{"compound": "orthorhombic ordered SnSe₀.₅Te₀.₅", "space_group": "Amm2", "system": "-1.5% biaxial strain parallel to (001)", "method": "rev-vdW-DF2", "strain energy [meV atom⁻¹]": 5.386, "avg. in-plane stress (+ = tension) [GPa]": -1.929}
{"compound": "hexagonal GaS", "system": "initial space group P63/mmc", "method": "PBEsol+D3(BJ)", "calculated minimum vertical band gap [eV]": 1.549, "measured": "smallest direct gap 2.92 eV (modulated reflectance at room temperature)"}
{"compound": "D03 Fe₃Ga", "system": "at 5 GPa", "method": "DFT (PBEsol)", "electronic density of states near the Fermi level (within about 0.2 eV) [states/eV per atom]": 0.814, "mean Fermi velocity ⟨v_F⟩ [10⁵ m/s]": 2.558, "spin polarization near the Fermi level [%]": -33.43, "max. atomic spin moment m_s [μ_B]": 2.355, "measured": "Fe3Ga (Fm-3m) at ambient pressure: ordered moment 1.5 μB (for Fe, 298 K, site A)"}
{"compound": "hexagonal Mo₃InSe₃", "space_group": "P6₃/m", "system": "uniaxially strained by +3% along [11-20]", "method": "DFT-LDA", "calculated band gap [eV]": 0.0, "measured": "unstrained Mo3InSe3 (P63/m): band gap 0 eV (a metal, no gap)"}
{"compound": "tetragonal ordered BaHf₀.₅Zr₀.₅O₃", "space_group": "P4/mmm", "method": "DFT (PBEsol)", "length of lattice vector a [Å]": 4.172, "unit-cell parameter c [Å]": 8.346, "calculated density [g cm⁻³]": 7.319, "nearest-neighbor distance averaged over all atoms [Å]": 2.253}
{"compound": "trigonal HfTa₂C₃", "space_group": "P-3m1", "system": "-3.6% biaxial strain parallel to (0001)", "method": "DFT (PBE)", "length of lattice vector a [Å]": 3.090, "unit-cell parameter c [Å]": 8.048, "calculated density [g cm⁻³]": 14.39, "nearest-neighbor distance averaged over all atoms [Å]": 2.219, "shortest Hf–X distance (X in the first shell) [Å]": 2.273, "longest Hf–neighbour distance in the first coordination sphere [Å]": 2.273}
{"compound": "tetragonal ordered Ga₀.₇₅Al₀.₂₅Sb₀.₅As₀.₅", "space_group": "P-4m2", "method": "DFT (PBEsol)", "electron effective mass m* [m_e]": 0.03}
{"compound": "MnP-type NiSi", "space_group": "Pnma", "method": "MS2", "electronic density of states near the Fermi level (within about 0.2 eV) [states/eV per atom]": 0.256}
{"compound": "orthorhombic AsInS₂Te", "space_group": "Imm2", "method": "optB86b-vdW", "calculated minimum vertical band gap [eV]": 0.252}
{"compound": "orthorhombic ordered Mg₀.₅Zn₀.₅O", "space_group": "Cmmm", "system": "-1.6% biaxial strain parallel to (001)", "method": "vdW-DF-cx+U", "strain energy [meV atom⁻¹]": 2.555, "avg. in-plane stress (+ = tension) [GPa]": -1.857}
{"compound": "tetragonal GaSb", "space_group": "I-4m2", "system": "at 1 GPa", "method": "optB88-vdW", "electronic density of states near the Fermi level (within about 0.2 eV) [states/eV per atom]": 0.416, "mean Fermi velocity ⟨v_F⟩ [10⁵ m/s]": 11.35}
{"compound": "trigonal PbGe₂C₃", "space_group": "P3m1", "method": "PET-OMat-S (machine-learned potential)", "volume [A^3/atom]": 14}
{"compound": "orthorhombic InPb₂VO₆", "space_group": "Amm2", "method": "DFT-LDA", "electron effective mass m* [m_e]": 1.24}
{"compound": "cubic Co₃RhAl₄", "space_group": "Im-3m", "system": "-1.5% biaxial strain parallel to (110)", "method": "PET-OMAD-S (machine-learned potential)", "volume [A^3/atom]": 12}
{"compound": "trigonal ordered In₀.₅Ga₀.₅S₀.₁₂₅Se₀.₈₇₅", "space_group": "P3m1", "method": "r²SCAN+D3(BJ)", "hole effective mass m_h* harmonically averaged over directions [m_e]": 0.431}
{"compound": "tetragonal LaB₂C₂", "space_group": "P4/mbm", "system": "uniaxially strained by +1.5% along [110]", "method": "DFT (PBEsol)", "mean transverse normal strain [%]": -0.340}
{"compound": "CsCl-type CoSi", "space_group": "Pm-3m", "method": "MS2", "net magnetic moment μ [μB/atom]": 0.5}
{"compound": "monoclinic Sr₂RuNbO₆", "space_group": "C2/m", "system": "uniaxially strained by +2% along [010]", "method": "DFT (PBEsol)", "net magnetic moment μ [μB/atom]": 0.1}
{"compound": "low cristobalite (SiO₂)", "method": "non-SCC DFTB (tight binding)", "bulk elastic modulus [GPa]": 16, "measured": "bulk modulus 16.4 GPa (α-cristobalite, 298 K, adiabatic, Voigt-Reuss-Hill average)"}
{"compound": "trigonal HfO₂", "space_group": "P-3m1", "method": "PBE+D3(BJ)", "remark": "without LO-TO splitting", "highest phonon wavenumber at q = 0 (without LO–TO splitting) [cm⁻¹]": 549, "measured": "HfO2 (P21/c): highest zone-centre phonon 773 cm⁻¹ (Raman scattering)"}
{"compound": "LiAgO", "space_group": "R3m", "method": "SevenNet-0 (machine-learned potential)", "volume [A^3/atom]": 12}
{"compound": "TiMoC", "space_group": "P3m1", "method": "DFT (PBE)", "volume [A^3/atom]": 13}
{"compound": "ZrCl4", "space_group": "P2/c", "method": "hybrid DFT (HSE06)", "calculated minimum vertical band gap [eV]": 4.889}
{"compound": "orthorhombic AgCrVO₄", "space_group": "Cmcm", "method": "DFT (r2SCAN)", "max. atomic spin moment m_s [μ_B]": 3.580}